DFT-PBEsol gives a Ca4AsSbO(100) slab (I4mm, No. 107) (9.1 Å thick film) a CBM depth below vacuum of 2.44 eV.

DFT-PBEsol gives the (11-20) surface of Sn3SSeTe (P3m1) (4.2 Å film) a theoretical lowest direct bandgap of 1.354 eV.

DFT-PBEsol predicts that Sr2ZnTeO6 (Fm-3m, No. 225) has a cell volume per atom of 12.5 Å3/atom.

DFT-PBEsol gives the (001) surface of ZrTi2N3 (Immm) (9.2 Å film) a surface energy of 3.02 J m-2.

MACE-MPA-0 (machine-learned potential) predicts that a neutral Fe monovacancy (9-fold site) in tetragonal Fe2As (supercell of 24 atoms, under arsenic-rich conditions) has an energy of formation of -0.21 eV.

SevenNet-0 (machine-learned potential) predicts that the (11-20) surface of Pb3Sn2S2Se3 (R-3m) (4.3 Å film) has a surface energy of 0.12 J m-2.

WC predicts that the (100) surface of KNaSe (Pnma) (8.1 Å film) has a CBM depth below vacuum of 1.67 eV.

DFT-PBE predicts that a neutral O interstitial in GaAl3N4 (R-3m) (32-atom cell) has a theoretical largest gap near E_F of 2.943 eV and a theoretical HOMO-LUMO energy gap ΔE_HL of 2.943 eV. Experiment gives Al0.75Ga0.25N (alloy, wurtzite, P63mc) a band gap of 5.25 eV (film, 300 K, deep-UV photoluminescence).